Computed values

* Cs2Te3 in #36: r2SCAN+rVV10 theoretical energy gap 0.78 eV
* boron trioxide (B2O3) in #98: r²SCAN volume 81.9 A^3/atom [observed: B2O3 (P3121): volume = 9.05 Å³/atom (diffraction)]
* CaBe2AsP in #164: r²SCAN volume 16.8 A^3/atom
* ν-dysprosium borate: r²SCAN crystallographic density Dx 6.64 g/cc, energy relative to the most stable decomposition products 17 meV atom⁻¹ [observed: density = 7.113 g/cm³ (χ-DyBO3 (triclinic), polymorph made under high pressure)]
* Na2Be4SiP2 in #139: r2SCAN+rVV10 net spin moment 0.00 Bohr magnetons per atom
* Sc2Rh6B in #225: GGA-PBE formation energy -0.76 eV atom⁻¹
* PbGeO3 in R-3: r²SCAN formation energy -1.63 eV atom⁻¹
* ZrOSe in #164: HSE06+D3 theoretical energy gap 1.41 eV
* Cs3La3Sb4 in I-43d: r2SCAN+rVV10 crystallographic density Dx 5.17 g/cc, energy relative to the most stable decomposition products 463 meV atom⁻¹, cohesive energy 3.30 eV atom⁻¹
* FeInCl3 in #15: r2SCAN+U+rVV10 largest atomic magnetic moment 3.55 Bohr magnetons, μ_0M_s 0.00 T, energy gain of the FM state over the most stable alternative spin configuration -56.7 meV per magnetic atom
* CoCr5S8 in #119: r²SCAN net spin moment 0.93 Bohr magnetons per atom
* KCoO2 in #92: r2SCAN+U volume 15.3 A^3/atom [observed: KCoO2 (P4/nmm): volume = 14.36 Å³/atom (diffraction)]
* Cs4Fe3I5O24 in #3: r2SCAN+U (remark: the magnetic order is undecided) largest atomic magnetic moment 3.75 Bohr magnetons, μ_0M_s 0.00 T, energy gain of the FM state over the most stable alternative spin configuration -70 meV per magnetic atom
* NaCuS in #62: HSE volume 23.0 A^3/atom
* CsZn4As3 in #123: HSE06 with spin-orbit coupling theoretical energy gap 0.48 eV
* CrClF2 in #136, element: Cr: r2SCAN+U+V average linear-response Hubbard U (r2SCAN) 5.09 eV, mean linear-response V (metal–ligand, r2SCAN) 0.63 eV